First-principles data

Task: estimate the DFT-r2SCAN result for La<sub>3</sub>Pd<sub>2</sub>Cu (P4/mmm).
Answer: calculated band gap 0.0 eV

Q: What does DFT-HSE06 give for Rb3GdO3 (C2/m)?
A: The calculated band gap is 3.4 eV.

Q: What does r²SCAN+U give for Ca<sub>2</sub>MnRuO<sub>6</sub> (P2<sub>1</sub>/m)?
A: The calculated band gap is 0.0 eV.

Task: estimate the DFT-r2SCAN result for Rh<sub>7</sub>Pt<sub>4</sub>Ga (P-1).
Answer: calculated band gap 0.0 eV

Task: estimate the r²SCAN+rVV10 result for Sr<sub>2</sub>CaSnS<sub>4</sub> (P2/m).
Answer: calculated band gap 1.9 eV

Q: What does DFT-HSE06 give for C<sub>12</sub>H<sub>7</sub>Br<sub>3</sub>O (P-1)?
A: The calculated band gap is 4.4 eV.

When Ba2CoWO6 (Fm-3m) is measured, the band gap is 2.46 eV (powder, diffuse reflectance).
Task: estimate the DFT-HSE06 result for cubic Ba2CoWO6 (Fm-3m).
Answer: calculated band gap 3.5 eV

Q: What does DFT-HSE06 give for K<sub>2</sub>PuO<sub>2</sub>F<sub>4</sub> (C2/m)?
A: The calculated band gap is 3.9 eV.

Task: estimate the r²SCAN+rVV10 result for RbNa3Au2Sb2 (Pm).
Answer: calculated band gap 0.6 eV

Task: estimate the DFT-HSE06 result for CsK<sub>2</sub>Au<sub>3</sub>P<sub>2</sub> (R-3m).
Answer: calculated band gap 1.7 eV

Task: estimate the DFT-HSE06 result for Nd(NO<sub>3</sub>)<sub>3</sub>·6H<sub>2</sub>O (P-1) (remark: 4f levels left out).
Answer: calculated band gap 5.4 eV

Task: estimate the DFT-HSE06 result for Ca3IrN3 (P63/m).
Answer: calculated band gap 0.3 eV

When BeTe (F-43m) is measured, the band gap is 2.8 eV (indirect).
Task: estimate the DFT-HSE06 result for NiAs-type BeTe (P6<sub>3</sub>/mmc).
Answer: calculated band gap 0.0 eV

Task: estimate the DFT-HSE06 result for Tb<sub>2</sub>Te<sub>4</sub>O<sub>11</sub> (C2/c) (remark: 4f levels left out).
Answer: calculated band gap 4.6 eV

Q: What does DFT-r2SCAN give for Rh<sub>3</sub>PtSn<sub>2</sub> (Pmc2<sub>1</sub>)?
A: The calculated band gap is 0.0 eV.

Task: estimate the DFT-HSE06 result for NiAuO<sub>2</sub> (R-3m).
Answer: calculated band gap 0.0 eV

Task: estimate the DFT-HSE06 result for K(H2S)(SH) (Cmc21).
Answer: calculated band gap 4.8 eV

Q: What does DFT-HSE06 give for PtGaO<sub>4</sub> (I4<sub>1</sub>md)?
A: The calculated band gap is 0.2 eV.

When HgI2 (Cmc21) is measured, the band gap is 2.39 eV (β).
Task: estimate the DFT-HSE06 result for HgI2 (Cmc21).
Answer: calculated band gap 2.7 eV

Task: estimate the DFT-r2SCAN result for CaZnO<sub>2</sub> (Pna2<sub>1</sub>).
Answer: calculated band gap 2.7 eV

Task: estimate the DFT-HSE06 result for Ba<sub>2</sub>Re<sub>6</sub>S<sub>11</sub> (R-3c).
Answer: calculated band gap 2.1 eV

Task: estimate the DFT-r2SCAN result for NaLi<sub>2</sub>BO<sub>3</sub> (P2<sub>1</sub>/c).
Answer: calculated band gap 4.8 eV

Task: estimate the r²SCAN+rVV10 result for Eu<sub>2</sub>AgTe<sub>4</sub> (P-4m2).
Answer: calculated band gap 0.0 eV

Task: estimate the DFT-HSE06 result for InVO2 (C2/m).
Answer: calculated band gap 0.0 eV

Task: estimate the DFT-HSE06 result for SrAg<sub>2</sub>V<sub>4</sub>O<sub>12</sub> (P4/nbm).
Answer: calculated band gap 3.3 eV

Task: estimate the DFT-HSE06 result for tetragonal Cs2PdI2Br4 (I4/mmm).
Answer: calculated band gap 1.2 eV

Q: What does DFT-HSE06 give for Sr<sub>2</sub>N<sub>2</sub>I (C2/c)?
A: The calculated band gap is 0.9 eV.

Q: What does DFT-HSE06 give for TlNiCrS<sub>3</sub> (P2<sub>1</sub>/m)?
A: The calculated band gap is 0.0 eV.

Task: estimate the DFT-r2SCAN result for ScPd2Al2 (C2/m).
Answer: calculated band gap 0.0 eV

Q: What does DFT-HSE06 give for FeCo<sub>2</sub> (Cmcm)?
A: The calculated band gap is 0.0 eV.

Q: What does DFT-HSE06 give for NaTl<sub>3</sub>Fe<sub>2</sub>Cl<sub>8</sub> (C2)?
A: The calculated band gap is 3.8 eV.

Q: What does DFT-r2SCAN give for PbHfF<sub>6</sub> (Cmme)?
A: The calculated band gap is 5.7 eV.